First-principles data

Compound, Symmetry, Case, observed, Theory, Remark, Result
InScTe, P4/nmm, -, -, r2SCAN, -, volume per atom 31.0 Å³/atom
MgV2S4, C2/m, on the lattice of MgV2Se4, -, r2SCAN, without LO-TO splitting, maximum zone-center phonon frequency (no LO-TO splitting) 389 cm⁻¹
rhombohedral AlB4As5, "R3m, no. 160", -, -, LDA, -, "near-Fermi-level density of states (DOS, window half-width ≈ 0.2 eV) 0.055 states/eV per atom"
PtRh, P-6m2, -, -, HSE06, without LO-TO splitting, maximum zone-center phonon frequency (no LO-TO splitting) 213 cm⁻¹
Cl, Cmce, at 4 GPa, "Cl (Cmce) at ambient pressure: volume 27.53 Å³/atom (22 K, diffraction)", optB86b-vdW, -, volume per atom 21.0 Å³/atom
tetragonal In5P2As3, "I-4m2, no. 119", -, -, PBEsol, -, formation energy from the elements -0.19 eV atom⁻¹
Na2ScSbSe4, P2/m, -, -, MS0, doubtful, directionally averaged hole effective mass (harmonic mean) 0.376 m_e
tetragonal Ba2SrMg, "P4/mmm, no. 123", -, -, PET-MAD-S 1.6 (machine-learned potential), -, lowest Γ-point phonon frequency excluding acoustic modes (imaginary reported as negative) 48.26 cm⁻¹
tetragonal CaVNiAs2, "I-4m2, no. 119", with the lattice vectors of SrVNiAs2, -, r2SCAN, -, "near-Fermi-level density of states (DOS, window half-width ≈ 0.2 eV) 0.462 states/eV per atom; spin polarization near the Fermi level 32.47 %; maximum atom-resolved spin moment 1.611 Bohr magnetons"
cubic NiAlGe, "F-43m, no. 216", P = 4 GPa, -, r2SCAN, -, lowest Γ-point phonon frequency excluding acoustic modes (imaginary reported as negative) 224.7 cm⁻¹
tetragonal RhCu2In, "P4/mmm, no. 123", -, -, SevenNet-l3i5 (machine-learned potential), -, volume per atom 14.9 Å³/atom
Li2AlIrO4, P2/m, -, -, LDA, -, calculated lowest direct band-gap energy E_dir 1.772 eV
Zn2OS, I-42d, -, ZnO0.5S0.5 (alloy): band gap 2.6 eV (film), PBEsol+D3(BJ), -, calculated band gap Eg 1.05 eV
Cd3ZnSe4, Cm, -, -, LDA, -, directionally averaged hole effective mass (harmonic mean) 0.157 m_e; G_VRH 18.60 GPa; Young's modulus (Voigt–Reuss–Hill average) 50.45 GPa; νH 0.357; aggregate compressional wave velocity VP 3.815 km/s; transverse acoustic velocity vT in polycrystalline form 1.801 km/s
tetragonal ZnSnSb2, "I-42d, no. 122", -, -, N12, -, volume per atom 31.3 Å³/atom
hexagonal ZrGe2, "P6222, no. 180", -, -, r2SCAN, without LO-TO splitting, maximum zone-center phonon frequency (no LO-TO splitting) 232 cm⁻¹
monoclinic Ba2BiSbO6, -, "+3% [100] uniaxial strain, lateral dimensions fixed", -, r2SCAN, -, static dielectric constant κ 40.4
In2BNAs2, P3m1, -, -, N12, -, volume per atom 18.6 Å³/atom
rhombohedral KRhSe2, "R3m, no. 160", -, -, PBEsol+SOC, -, me* 0.31 m_e
rhombohedral Hg2SeTe, "R3m, no. 160", "under biaxial strain of +4.5% in the (11-20) plane, other dimensions fixed", -, PET-OMat-S (machine-learned potential), without LO-TO splitting, maximum zone-center phonon frequency (no LO-TO splitting) 134 cm⁻¹
tetragonal Pb3CdTe4, "P4/mmm, no. 123", -, -, r2SCAN, -, volume per atom 33.3 Å³/atom
orthorhombic GaAl3PAs3, "Amm2, no. 38", "biaxial ε∥ = +3%, (001) plane", -, r2SCAN, -, distance from arsenic to the furthest atom in its first coordination sphere 2.491 Å; lattice strain perpendicular to the (001) planes -2.878 %
tetragonal CaCdF4, "I41/amd, no. 141", -, -, HSE06+BSE, -, binding energy E_bind of the lowest momentum-direct exciton 1.098 eV; refractive index at λ = 589 nm from the Bethe–Salpeter equation 1.588
monoclinic Ga3AlN3As, "Pm, no. 6", "biaxial ε∥ = -2.4%, (001) plane", -, r2SCAN, -, a-axis length 5.345 Å; cell parameter along the b axis 3.272 Å; unit-cell parameter c 6.006 Å; density 5.583 g/cm^3; average nearest-neighbour interatomic distance 1.983 Å; shortest As nearest-neighbour distance 2.277 Å
open-framework Si (Si24), Cmcm, +1.6% uniaxial strain along [010], "unstrained Si (Cmcm): smallest direct gap 1.51 eV (single crystal, optical absorption)", HSE06, -, calculated lowest direct band-gap energy E_dir 1.157 eV; ΔE vs. the undeformed cell 3.276 meV per atom; uniaxial stress (tension positive) 3.025 GPa
GaAlAsSb, Pmm2, at 3 GPa, -, PBEsol, without LO-TO splitting, maximum zone-center phonon frequency (no LO-TO splitting) 360 cm⁻¹
W2IrCo, P4/mmm, -, -, HSEsol, -, calculated band gap Eg 0.00 eV
tetragonal BaAuCdGe2, "I-4m2, no. 119", -, -, PBEsol, -, ρλ figure of merit for basal-plane transport 20.17 10⁻¹⁶ Ω m²; out-of-plane (c-axis) ρλ product 18.81 10⁻¹⁶ Ω m²; νH 0.285; aggregate compressional wave velocity VP 3.578 km/s; transverse acoustic velocity vT in polycrystalline form 1.961 km/s; Debye characteristic temperature from elastic data 229.3 K
tetragonal TaNi2Si2, "I4/mmm, no. 139", -, -, r2SCAN, -, volume per atom 12.6 Å³/atom
Mg3AgZn2, P4/mmm, -, -, PBEsol, -, bulk modulus K 61 GPa
orthorhombic PbHg4Se5, "Imm2, no. 44", -, -, PBEsol, -, formation energy from the elements -0.21 eV atom⁻¹
tetragonal Sn2HfO4, "P42/mbc, no. 135", -, -, PBEsol, -, volume per atom 17.0 Å³/atom